Sb2Se3V3 (P-62m) by PBEsol -> lattice constant a 7.171 Å, lattice constant c 3.495 Å, density 6.756 g/cm³, mean distance to the nearest neighbour 2.555 Å, shortest distance from Se to its first shell of neighbours 2.466 Å, longest distance from Se to its first shell of neighbours 2.488 Å
YScAl2N4 (Cmmm), at 16 GPa by PBE -> lattice constant a 6.181 Å, lattice constant b 8.727 Å, lattice constant c 3.086 Å, density 4.864 g/cm³, mean distance to the nearest neighbour 2.157 Å, shortest distance from Al to its first shell of neighbours 2.183 Å
zirconium niobium nitride (Zr2NbN3) (P-3m1), biaxially strained by +2.4% in the (11-20) plane by PBE -> lattice constant a 3.257 Å, lattice constant c 8.012 Å, density 7.309 g/cm³, mean distance to the nearest neighbour 2.267 Å, shortest distance from Nb to its first shell of neighbours 2.249 Å, longest distance from Nb to its first shell of neighbours 2.293 Å
zirconium silicon telluride (P4/nmm), uniaxial strain ε = -2% along [110] by PBE+D3(BJ) -> lattice constant a 3.650 Å, lattice constant c 9.188 Å, density 6.699 g/cm³, mean distance to the nearest neighbour 2.735 Å, shortest distance from Si to its first shell of neighbours 2.558 Å, longest distance from Si to its first shell of neighbours 2.791 Å [experimental value: unstrained ZrSiTe (tetragonal, P4/nmm): a = 3.69, c = 9.496 Å (single crystal), density 6.309 g/cm³ (X-ray density from lattice parameters)]
MnO2S2V (Pm), at a pressure of 8 GPa by PBEsol -> lattice constant a 4.936 Å, lattice constant b 2.907 Å, lattice constant c 4.969 Å, density 4.704 g/cm³, mean distance to the nearest neighbour 1.953 Å
intermetallic NiFe (Pmmn), biaxially strained by -1% in the (001) plane by PBEsol -> lattice constant a 2.479 Å, lattice constant b 3.368 Å, lattice constant c 5.120 Å, density 8.897 g/cm³, mean distance to the nearest neighbour 2.423 Å, shortest distance from Fe to its first shell of neighbours 2.423 Å [experimental value: unstrained NiFe (tetrataenite, P4/mmm): density 8.28 g/cm³]
intermetallic WMo (Cmmm), biaxially strained by -1% in the (001) plane by PBE -> lattice constant a 3.141 Å, lattice constant b 4.447 Å, lattice constant c 13.58 Å, density 14.70 g/cm³, mean distance to the nearest neighbour 2.722 Å, shortest distance from Mo to its first shell of neighbours 2.722 Å
WPF (P-6m2) by rev-vdW-DF2 -> lattice constant a 2.829 Å, lattice constant c 12.96 Å, density 8.643 g/cm³, mean distance to the nearest neighbour 2.417 Å
scandium aluminum nitride (Sc4AlN5) (C2/m), biaxially strained by -1.5% in the (010) plane by PBE -> lattice constant a 10.25 Å, lattice constant b 3.162 Å, lattice constant c 7.577 Å, density 4.288 g/cm³, mean distance to the nearest neighbour 2.166 Å, shortest distance from Al to its first shell of neighbours 2.138 Å
B2NP (R3m) by PBEsol -> lattice constant a 2.893 Å, lattice constant c 14.42 Å, density 3.176 g/cm³, mean distance to the nearest neighbour 1.683 Å
zinc copper tin oxide (ZnCu2SnO4) (P4mm), at a pressure of 1.5 GPa by rev-vdW-DF2 -> lattice constant a 3.841 Å, lattice constant c 7.173 Å, density 5.888 g/cm³, mean distance to the nearest neighbour 1.996 Å, shortest distance from Cu to its first shell of neighbours 1.942 Å, longest distance from Cu to its first shell of neighbours 1.951 Å
Ge2Si6VW3 (Cm), biaxially strained by -2% in the (100) plane by PBEsol -> lattice constant a 7.965 Å, lattice constant b 4.453 Å, lattice constant c 8.903 Å, density 9.636 g/cm³, mean distance to the nearest neighbour 2.558 Å, shortest distance from Ge to its first shell of neighbours 2.560 Å
gold thallium iodide (AuTlI4) (P2_1/c), biaxially strained by +0.5% in the (001) plane by rev-vdW-DF2 -> lattice constant a 8.293 Å, lattice constant b 4.881 Å, lattice constant c 13.80 Å, density 6.312 g/cm³, mean distance to the nearest neighbour 2.804 Å, shortest distance from I to its first shell of neighbours 2.662 Å
ReMoO6 (P21/m) by PBE -> lattice constant a 6.601 Å, lattice constant b 5.364 Å, lattice constant c 6.603 Å, density 5.670 g/cm³, mean distance to the nearest neighbour 1.846 Å, β of the conventional cell 108.7 °
Al4PSb3 (P-43m) by PBEsol -> lattice constant a 5.989 Å, density 3.898 g/cm³, mean distance to the nearest neighbour 2.518 Å, shortest distance from Al to its first shell of neighbours 2.439 Å, longest distance from Al to its first shell of neighbours 2.649 Å
GeHfO8Ti2 (P422), at a pressure of 15 GPa by PBE -> lattice constant a 4.881 Å, lattice constant c 4.785 Å, density 6.917 g/cm³, mean distance to the nearest neighbour 1.909 Å, shortest distance from Hf to its first shell of neighbours 2.138 Å, longest distance from Hf to its first shell of neighbours 2.138 Å
S3TeZn4 (Cm), biaxially strained by -1% in the (001) plane by r²SCAN -> lattice constant a 14.46 Å, lattice constant b 3.905 Å, lattice constant c 6.824 Å, density 4.701 g/cm³, mean distance to the nearest neighbour 2.367 Å, shortest distance from Zn to its first shell of neighbours 2.318 Å
CuMgSe2 (R3m), +1% uniaxial strain along [0001] by PBEsol -> lattice constant a 3.970 Å, lattice constant c 20.12 Å, density 4.459 g/cm³, mean distance to the nearest neighbour 2.421 Å, shortest distance from Cu to its first shell of neighbours 2.389 Å, longest distance from Cu to its first shell of neighbours 2.394 Å
LaAlO3 (Cmcm) by PBEsol -> lattice constant a 12.19 Å, lattice constant b 7.029 Å, lattice constant c 10.17 Å, density 4.893 g/cm³, mean distance to the nearest neighbour 1.877 Å, shortest distance from Al to another atom 1.743 Å [experimental value: LaAlO3 (perovskite, R-3c): density 6.532 g/cm³ (from unit-cell volume)]
Al5As3InP3 (P1), uniaxial strain ε = +1.2% along [100] by PBEsol -> lattice constant a 6.980 Å, lattice constant b 6.883 Å, lattice constant c 6.914 Å, density 3.487 g/cm³, mean distance to the nearest neighbour 2.408 Å, shortest distance from In to its first shell of neighbours 2.532 Å
SrV4O7 (C2/c) by PBE+U -> lattice constant a 14.39 Å, lattice constant b 9.819 Å, lattice constant c 5.738 Å, β of the conventional cell 109.9 °
potassium tantalum niobium oxide (K3Ta2NbO9) (P4/mmm) by PBEsol -> lattice constant a 3.986 Å, lattice constant c 11.96 Å, density 6.260 g/cm³, mean distance to the nearest neighbour 2.157 Å, shortest distance from Ta to its first shell of neighbours 1.993 Å, longest distance from Ta to its first shell of neighbours 1.993 Å
4H-SiC (P63mc), +0.5% biaxial strain in the (0001) plane by PBE -> lattice constant a 3.109 Å, lattice constant c 10.12 Å, density 3.143 g/cm³, mean distance to the nearest neighbour 1.901 Å, shortest distance from Si to its first shell of neighbours 1.900 Å, longest distance from Si to its first shell of neighbours 1.906 Å [experimental value: unstrained SiC (4-layer polytype, P63mc): density 3.2 g/cm³ (ceramic, sintered, mixed 4H/6H, powder with 1.69 wt% O); unstrained SiC (4H, P63mc): a = 3.08 Å (may contain about 1 at% Al, X-ray diffraction)]
magnesium zinc oxide (MgZn5O6) (P3m1), biaxially strained by -1% in the (0001) plane by PBE -> lattice constant a 3.258 Å, lattice constant c 15.97 Å, density 5.058 g/cm³, mean distance to the nearest neighbour 1.992 Å, shortest distance from O to its first shell of neighbours 1.975 Å, longest distance from O to its first shell of neighbours 2.008 Å
CoCdB2 (Amm2), at 5 GPa by PBEsol -> lattice constant a 2.923 Å, lattice constant b 2.705 Å, lattice constant c 10.46 Å, density 7.747 g/cm³, mean distance to the nearest neighbour 2.002 Å, shortest distance from Cd to its first shell of neighbours 2.619 Å
Re2S4Se3TeW2 (Pm), at a pressure of 0.5 GPa by PBE+D3(BJ) -> lattice constant a 5.603 Å, lattice constant b 3.210 Å, lattice constant c 12.53 Å, density 9.086 g/cm³, mean distance to the nearest neighbour 2.446 Å, shortest distance from Re to its first shell of neighbours 2.361 Å
AuSn2 (I4/mmm), -3.6% biaxial strain in the (001) plane by PBEsol -> lattice constant a 3.146 Å, lattice constant c 13.54 Å, density 10.77 g/cm³, mean distance to the nearest neighbour 2.989 Å, shortest distance from Au to its first shell of neighbours 2.989 Å, longest distance from Au to its first shell of neighbours 3.146 Å [experimental value: unstrained AuSn2 (ε, orthorhombic, Pbca): density 10.07 g/cm³]
westerveldite (iron arsenide) by PBE -> lattice constant a 5.483 Å, lattice constant b 3.289 Å, lattice constant c 6.056 Å, density 7.954 g/cm³, mean distance to the nearest neighbour 2.344 Å [experimental value: a = 5.456, b = 3.328, c = 6.031 Å (4 K, neutron powder diffraction, on the paper's own axes), density 7.83 g/cm³ (298 K)]
polar orthorhombic zirconium dioxide by PBE -> lattice constant a 5.324 Å, lattice constant b 5.101 Å, lattice constant c 5.130 Å, density 5.874 g/cm³, mean distance to the nearest neighbour 2.077 Å, shortest distance from Zr to its first shell of neighbours 2.047 Å [experimental value: a = 5.26, b = 5.068, c = 5.077 Å (diffraction, on the paper's own axes); ZrO2 (phase not stated): density 6.1 g/cm³ (structural zirconia ceramic)]
CaMoO3 (Cmcm), -4.5% biaxial strain in the (001) plane by PBEsol -> lattice constant a 2.782 Å, lattice constant b 9.779 Å, lattice constant c 7.584 Å, density 5.926 g/cm³, mean distance to the nearest neighbour 2.055 Å, shortest distance from Ca to its first shell of neighbours 2.304 Å [experimental value: unstrained CaMoO3 (perovskite type, Pnma): density 5.171 g/cm³ (X-ray cell volume)]
indium aluminum arsenide (In2AlAs3) (I-4m2) by r²SCAN -> lattice constant a 4.212 Å, lattice constant c 17.89 Å, density 5.037 g/cm³, mean distance to the nearest neighbour 2.556 Å
ScInN2 (R-3m), +1% biaxial strain in the (10-10) plane by PBE -> lattice constant a 3.280 Å, lattice constant c 15.92 Å, density 6.258 g/cm³, mean distance to the nearest neighbour 2.281 Å, shortest distance from Sc to its first shell of neighbours 2.262 Å, longest distance from Sc to its first shell of neighbours 2.287 Å